Simulation summary

C4 Cr1 Hf1 Si2 (P3m1) was studied in r2SCAN+SOC, where its net moment equals 0.25 μB per atom. Within LDA, FeRh2In (P4/mmm) (at 9 GPa) is found to have a net moment of 1.02 μB per atom. Co$_2$AgAl intermetallic (P3m1) (+1% uniaxial strain along [1-100]) was studied in PBEsol, where its net moment equals 0.78 μB per atom. Mn$_2$Pt$_3$ intermetallic (I4/mmm) was studied in LDA (remark: not the ground state; doubtful: it relaxed to a cell whose proportions differ from the given one's by over 8%), where its net moment equals 0.75 μB per atom. the iron cobalt aluminum carbide FeCo$_2$AlC (P4/mmm) (-1% biaxial strain in the (100) plane) was studied in WC, where its net moment equals 0.21 μB per atom. Ag1 F6 O2 (P$\bar{1}$) (at 1 GPa) was studied in HSE12s, where its net moment equals 0.11 μB per atom. Within HSE06, Fe2 Ir1 Pb4 Ru1 Sr2 (C222) is found to have a net moment of 0.70 μB per atom. erbium aluminate (ErAlO$_3$) (R$\bar{3}$c) was studied in TASK, where its net moment equals 0.60 μB per atom. the titanium telluride Ti$_3$Te$_4$ (R$\bar{3}$m) was studied in rVV10, where its net moment equals 0.48 μB per atom. V$_2$Cu$_3$Pd$_3$ intermetallic (C222) was studied in PBEsol+SOC (remark: not the ground state), where its net moment equals 0.26 μB per atom. Within HSE06, CrTiSi3C5 (P3m1) (+1% biaxial strain in the (0001) plane, other dimensions held) is found to have a net moment of 0.20 μB per atom. the manganese iron boride Mn$_2$FeB$_2$ (Cmmm) was studied in PBEsol, where its net moment equals 1.01 μB per atom. MnGaAl intermetallic (P4$_2$/mmc) was studied in HSE06, where its net moment equals 1.03 μB per atom. the dysprosium cobalt silicide DyCoSi (P4/nmm) was studied in WC, where its net moment equals 1.57 μB per atom. Within PBEsol, F4 Gd3 O4 Y1 (Cm) is found to have a net moment of 1.75 μB per atom. NiFe intermetallic (C2/m) was studied in r²SCAN, where its net moment equals 1.76 μB per atom. Measurements on Fe0.5Ni0.5 (alloy, Fm-3m) find a saturation moment per atom of 1.69 μB (experimental value quoted from Swartzendruber et al.). Within PBEsol+SOC, the hafnium vanadium phosphide Hf$_3$VP$_4$ (P3m1) (on the lattice of Hf3TiP4) is found to have a net moment of 0.05 μB per atom. Within r²SCAN, Ge1 Nd2 Ru2 Si1 (P4mm) (at 4 GPa) (remark: doubtful: the cell isn't fully relaxed) is found to have a net moment of 1.24 μB per atom. Within r²SCAN, TiPd$_3$Zn$_2$ intermetallic (P4/mmm) is found to have a net moment of 0.13 μB per atom. Within r²SCAN, SrMn$_2$Bi$_2$ intermetallic (P$\bar{3}$m1) (on the lattice of CaMn2Bi2) is found to have a net moment of 1.97 μB per atom. VCo3Al2 (P4/mmm) (+1.2% uniaxial strain along [001]) was studied in PBEsol+SOC, where its net moment equals 0.35 μB per atom. Ru3Al (Fm-3m) was studied in TM, where its net moment equals 0.35 μB per atom. Cl2 Cr1 O2 Sr2 (I4/mmm) (on the lattice of Sr2CoO2Cl2) was studied in r2SCAN-L, where its net moment equals 0.57 μB per atom. Ni5Sn (Cmmm) was studied in HISS (remark: doubtful: the cell isn't fully relaxed), where its net moment equals 0.75 μB per atom. TiVO4 (Pnc2) was studied in LDA, where its net moment equals 0.17 μB per atom. Ge3 Mn2 Pd2 Si1 Sr2 (C2) was studied in PBEsol, where its net moment equals 0.61 μB per atom. Within r2SCAN+rVV10, the strontium manganese oxide Sr$_2$MnO$_3$ (Immm) is found to have a net moment of 0.58 μB per atom. the nickel platinum fluoride NiPtF$_6$ (R$\bar{3}$) (-1.5% biaxial strain in the (10-10) plane) was studied in HSE06, where its net moment equals 0.25 μB per atom. Experimentally, unstrained NiPtF6 (LiSbF6 type, R-3) has a saturation moment per atom of 0.136 μB (4.2 K, magnetization vs 1/H). Within PBEsol, FePb$_2$ intermetallic (Fmmm) is found to have a net moment of 0.00 μB per atom. Within LDA, the tantalum tungsten vanadium sulfide TaWV$_2$S$_8$ (P3m1) is found to have a net moment of 0.00 μB per atom. TaFePtPd intermetallic (I$\bar{4}$m2) (+1% biaxial strain in the (001) plane) was studied in r²SCAN, where its net moment equals 0.53 μB per atom. nickel stannate (NiSnO$_3$) (R$\bar{3}$) (-0.75% uniaxial strain along [11-20]) was studied in PBEsol, where its net moment equals 0.40 μB per atom.